Simulation summary

Ba3BeV4(PO4)8 (P1) | r2SCAN+U (remark: the magnetic order is undecided) | maximum local magnetic moment: 0.82 Bohr magnetons | magnetization: 0.07 T | lowest energy among non-FM spin configurations, referenced to FM: 0.0 meV per magnetic atom
Zn3Mn2Ta6O20 (P1) | r2SCAN+U | maximum local magnetic moment: 4.18 Bohr magnetons | magnetization: 0.00 T | lowest energy among non-FM spin configurations, referenced to FM: -1 meV per magnetic atom
WCo2Ru (Cmcm) | r2SCAN | maximum local magnetic moment: 1.15 Bohr magnetons | magnetization: 0.00 T | absolute DOS spin polarization at E$_F$: 0.00 % | lowest energy among non-FM spin configurations, referenced to FM: -39 meV per magnetic atom
rhombohedral chromium(III) chloride | r2SCAN+U+rVV10 (remark: the magnetic order is undecided) | maximum local magnetic moment: 2.74 Bohr magnetons | magnetization: 0.39 T | lowest energy among non-FM spin configurations, referenced to FM: 0.0 meV per magnetic atom [lab value: ordered moment = 2.86 μB (single crystal, for Cr, 5.5 K, single-crystal neutron diffraction), saturation magnetisation = 0.39 T (BiI3 type)]
Cs4Mo4(NSO3)(SO4)7 (P1) | r2SCAN+U (remark: the magnetic order is undecided) | maximum local magnetic moment: 1.80 Bohr magnetons | magnetization: 0.17 T | lowest energy among non-FM spin configurations, referenced to FM: 0.0 meV per magnetic atom
α-strontium manganite (No. 194) | r2SCAN | maximum local magnetic moment: 2.39 Bohr magnetons | magnetization: 0.00 T | lowest energy among non-FM spin configurations, referenced to FM: -104 meV per magnetic atom [lab value: SrMnO3 (Pm-3m): ordered moment = 2.6 μB (for Mn, 77 K, neutron diffraction)]
GdBi6Ge5SbTe14 (Cm) | r2SCAN+rVV10 (remark: the magnetic order is undecided) | maximum local magnetic moment: 7.05 Bohr magnetons | magnetization: 0.09 T | lowest energy among non-FM spin configurations, referenced to FM: 0.0 meV per magnetic atom
NaPb14GdS16 (Fmm2) | r2SCAN+rVV10 (remark: the magnetic order is undecided) | maximum local magnetic moment: 6.98 Bohr magnetons | magnetization: 0.10 T | lowest energy among non-FM spin configurations, referenced to FM: -2 meV per magnetic atom
Sc4As3 (I-43d) | r2SCAN | maximum local magnetic moment: 0.38 Bohr magnetons | magnetization: 0.22 T | absolute DOS spin polarization at E$_F$: 28 % | lowest energy among non-FM spin configurations, referenced to FM: 10 meV per magnetic atom
Ac3MnSi5 (Fdd2) | r2SCAN | maximum local magnetic moment: 3.57 Bohr magnetons | magnetization: 0.20 T | absolute DOS spin polarization at E$_F$: 22 % | lowest energy among non-FM spin configurations, referenced to FM: 24 meV per magnetic atom
VCr$_2$C$_2$H (No. 164) | r2SCAN | maximum local magnetic moment: 1.81 Bohr magnetons | magnetization: 0.00 T | absolute DOS spin polarization at E$_F$: 0.00 % | lowest energy among non-FM spin configurations, referenced to FM: -99 meV per magnetic atom
AlB$_6$Co$_{12}$Mg$_2$Ni$_8$ (No. 216) | r2SCAN | maximum local magnetic moment: 1.53 Bohr magnetons | magnetization: 0.74 T | absolute DOS spin polarization at E$_F$: 43 % | lowest energy among non-FM spin configurations, referenced to FM: 39 meV per magnetic atom